Simulation summary

crystal	symmetry	system	functional	remark	result	observed
Li5Cu	P4/mmm, tetragonal	-	WC	-	DOS within ~0.2 eV of EF 0.430 states/eV per atom	-
La2PtPdP2	P-6m2	-	r²SCAN	-	DOS within ~0.2 eV of EF 0.288 states/eV per atom	-
BaNiRhP2	I-4m2, tetragonal	-	HSE	-	DOS within ~0.2 eV of EF 0.551 states/eV per atom	-
Ti2NbSi2	P4/mbm, tetragonal	-3% uniaxial strain along [110]	OFR2	-	DOS within ~0.2 eV of EF 0.471 states/eV per atom; energy difference ΔE with respect to the unstrained lattice 12.76 meV per atom; tension-positive uniaxial stress -8.800 GPa	-
β-WB	Cmcm	-2.4% uniaxial strain along [010]	HSE	-	DOS within ~0.2 eV of EF 0.305 states/eV per atom; average Fermi velocity 7.913 10⁵ m/s; energy difference ΔE with respect to the unstrained lattice 8.605 meV per atom; tension-positive uniaxial stress -11.81 GPa	-
HfWSe2Te2	P3m1, trigonal	-	MS-PBEl	-	DOS within ~0.2 eV of EF 0.293 states/eV per atom	-
La3Te2S	P-3m1, trigonal	at 6 GPa	HSE	-	DOS within ~0.2 eV of EF 0.481 states/eV per atom	-
NbPt	Pmma	+3.6% shear strain between [010] and [001]	AM05	-	DOS within ~0.2 eV of EF 0.874 states/eV per atom; average Fermi velocity 3.928 10⁵ m/s	-
LaNi3Cu2	Cmmm, orthorhombic	-	LDA	-	DOS within ~0.2 eV of EF 0.577 states/eV per atom	-
InSn	P4/mmm, tetragonal	-	r²SCAN	-	DOS within ~0.2 eV of EF 0.512 states/eV per atom	-
Ta3Al2Si4	C2, monoclinic	on the lattice of Mo3Al2Si4	HSE	-	DOS within ~0.2 eV of EF 0.124 states/eV per atom	-
Nb5Ni	Cmmm	at 5 GPa	r²SCAN+rVV10	-	DOS within ~0.2 eV of EF 0.905 states/eV per atom	-
TiIrCu	Cmcm, orthorhombic	on the lattice of ZrIrCu	LDA	-	DOS within ~0.2 eV of EF 0.739 states/eV per atom	-
BaMg2Zn2	I4/mmm, tetragonal	-	MS2	-	DOS within ~0.2 eV of EF 0.761 states/eV per atom	-
FrGaTe2	P63/mmc	-	LDA	-	DOS within ~0.2 eV of EF 0.262 states/eV per atom; G_VRH 9.72 GPa; Young's modulus (Voigt–Reuss–Hill average) 26.66 GPa; elastic stiffness constant C11 43.10 GPa; elastic stiffness constant C12 32.57 GPa; elastic stiffness constant C13 22.94 GPa	-
L12-ordered Fe3Pt	-	+2.4% biaxial strain in the (110) plane, other dimensions held	GGA-PBEsol	-	DOS within ~0.2 eV of EF 1.142 states/eV per atom; average Fermi velocity 3.033 10⁵ m/s; spin polarization ratio near the Fermi energy -55.42 %; largest on-site spin moment 2.754 μB; energy difference ΔE with respect to the unstrained lattice 17.09 meV per atom; half-trace of the in-plane stress tensor (compression negative) 8.809 GPa	unstrained Fe3Pt (Pm-3m): ordered moment 2.7 μB (for Fe)
L10 NiFe	-	+1.2% shear strain between [001] and [100]	HSE	doubtful: it relaxed to a cell whose proportions differ from the given one's by over 8%	DOS within ~0.2 eV of EF 0.271 states/eV per atom; spin polarization ratio near the Fermi energy -21.04 %; largest on-site spin moment 3.422 μB; energy difference ΔE with respect to the unstrained lattice 0.418 meV per atom; shear stress τ 0.936 GPa	unstrained NiFe (alloy, Fm-3m): ordered moment 2.6 μB (for Fe, neutron diffuse scattering)
Mg2YIr2	I4/mmm, tetragonal	-	optB88-vdW	-	DOS within ~0.2 eV of EF 0.372 states/eV per atom	-
ZrGa2Al3	P-4m2, tetragonal	-	HISS	-	DOS within ~0.2 eV of EF 0.231 states/eV per atom	-
Sc6Ga2O	Fm-3m, cubic	on the lattice of Sc6Al2O	rev-vdW-DF2	-	DOS within ~0.2 eV of EF 1.061 states/eV per atom	-
ordered Mg0.5Zn0.5SnTe2	C2/m, monoclinic	-	r²SCAN+SOC	-	DOS within ~0.2 eV of EF 0.162 states/eV per atom	-
LuTi2InC	P4/mmm, tetragonal	on the lattice of ScTi2InC	GGA-PBEsol	-	DOS within ~0.2 eV of EF 0.632 states/eV per atom	-
Ni4InGe3	Im-3m	-	mBEEF	-	DOS within ~0.2 eV of EF 0.442 states/eV per atom	-
PtPdSe4	C2/m, monoclinic	-1.5% biaxial strain in the (100) plane	vdW-DF-cx	-	DOS within ~0.2 eV of EF 0.353 states/eV per atom	-